Calculated properties

When Ga-site Zn (site 1 of 2) in trigonal InGaSe₂ in P3m1, No. 156 (on 1 of 8 sublattice sites) is calculated with DFT (LDA) (remark: doubtful: the moment doesn't fit the electron count, so bands are partly filled on this k-mesh), the net spin moment of the cell is 0.557 μB and the largest spin moment on one atom is 0.029 μB.

We ran DFT-r2SCAN on CdO in Fm-3m and found that its longitudinal speed of sound in a polycrystal is 5.198 km/s, its transverse speed of sound in a polycrystal is 2.552 km/s and its elastic Debye temperature is 361.2 K. In the lab, it shows a Debye temperature of 255 K (NaCl structure, diffraction, divalent-ion scattering factors, X-ray Debye-Waller factors).

When a neutral N vacancy (site 2 of 2) in β-Ge3N4 in P63/m (28-atom cell, Ge-rich) is calculated with PET-OMat-S (machine-learned potential), the formation energy is 2.2 eV.

When the (11-20) facet of hexagonal ThHg₂ in P6₃/mmc, No. 194 (7.2 Å thick film) is calculated with DFT-r2SCAN, the mean distance to the nearest neighbour is 3.059 Å, the distance between the film's outermost nuclei is 5.439 Å and the shortest distance between two atoms is 2.955 Å.

We ran DFT-PBEsol on orthorhombic MnCoB₄ in Pmm2, No. 25 and found that its density of states within about 0.2 eV of the Fermi level is 0.267 states/eV per atom.

When neutral antisite In on the As sublattice in rhombohedral InGaPAs in R3m, No. 160 ((0001) biaxial strain ε = -0.75% (indexed on the ordered crystal's axes), 28 atoms per cell, elemental reference states) is calculated with DFT-PBE, the formation energy is 2.4 eV.

When trigonal InGaSb₂ in P3m1, No. 156 is calculated with DFT-PBE, the volume is 33 Å³/atom.

When a neutral Zn vacancy (site 3 of 3) in monoclinic MgZn₃O₄ in Cm, No. 8 ((11-20) biaxial strain ε = -2.4%, 32-atom cell, relative to the pure elements) is calculated with DFT-r2SCAN (remark: doubtful: it includes the strain energy of another functional's geometry), the formation energy is 6.1 eV.

When a sheet of Sn2SiGeSe4S4 is calculated with HSE06@PBE, the electron affinity is 5.5 eV.

When a sheet of Mo2S3Te is calculated with PBE0@PBE (remark: doubtful), the electron affinity is 2.8 eV.

When a nanosheet of orthorhombic BN in Fmm2, No. 42 (N = 3 layers) is calculated with DFT-r2SCAN, the mean electron effective mass is 0.42 m_e.

We ran DFT (LDA) on a nanosheet of rhombohedral Sb₂SeTe₂ in R3m, No. 160 (N = 2 layers) and found that its theoretical smallest direct gap is 0.377 eV. Measurements on bulk Sb2SeTe2 (alloy, R-3m) find a band gap of 0.42 eV (98 K, FTIR).

We ran MACE-MPA-0+D3(BJ) (machine-learned potential) on monoclinic CdBiS₂Br in C2/m, No. 12 and found that its volume is 25 Å³/atom. When it is measured, the volume is 24.94 Å³/atom (293 K, diffraction).

When a slab model of the (110) surface of LiAg (about 13 Å thick, with titanium in place of the outermost lithium) is calculated with DFT-r2SCAN, the spin polarisation near the Fermi level is 37.84 % and the largest spin moment on one atom is 1.424 μB.

When MgIn in P4/mmm is calculated with DFT-PBE, the lattice constant a is 3.271 Å, the lattice constant c is 4.361 Å, the density is 4.952 g/cm³, the mean distance to the nearest neighbour is 3.179 Å and the shortest distance between two atoms is 3.179 Å. When it is measured, a = 3.239, c = 4.392 Å (diffraction).

We ran PET-OMAD-S+D3(BJ) (machine-learned potential) on the (111) facet of antifluorite K₂Te (14.3 Å thick film) and found that its surface energy is 0.3 J/m2.

When PtCdAl4 in C2/m is calculated with DFT-PBEsol, the lattice constant a is 7.382 Å, the lattice constant b is 4.261 Å, the lattice constant c is 7.508 Å, the density is 6.182 g/cm³, the mean distance to the nearest neighbour is 2.543 Å and the mean distance from Pt to its 8 nearest neighbours is 2.546 Å.

When the (11-20) surface of ScTe2Sb3Se in R3m (6.2 Å film) is calculated with DFT-PBE, the mean distance to the nearest neighbour is 2.816 Å, the distance between the film's outermost nuclei is 5.584 Å and the shortest distance between two atoms is 2.577 Å.

We ran TPSS on the (100) surface of RbO in Immm (10.4 Å film) and found that its electron affinity is 0.9 eV.

We ran PBEsol+D3 on a nanosheet of epsilon-GaTe in P-6m2, No. 187 (1L) and found that its theoretical smallest direct gap is 1.907 eV. Experimentally, GaTe (P63/mmc) has a smallest direct gap of 1.45 eV (film, optical transmission).

We ran DFT-PBE on cubic WAu in Pm-3m, No. 221 and found that its volume is 17 Å³/atom.

We ran RPBE on Sn-site In in monoclinic SnGeO₄ in P2₁/c, No. 14 (with 25% indium) (remark: doubtful) and found that its net spin moment of the cell is 0.118 μB and its largest spin moment on one atom is 0.024 μB.

When the (010) facet of monoclinic Ge₅STe₄ in Cm, No. 8 (6.1 Å thick film) is calculated with HSE06@PBE, the theoretical band gap is 0.7 eV.

When the (110) surface of MnPtSb in F-43m (4.3 Å film) is calculated with DFT-PBE (remark: doubtful: it includes the strain energy of another functional's geometry), the surface energy is 1.0 J/m2.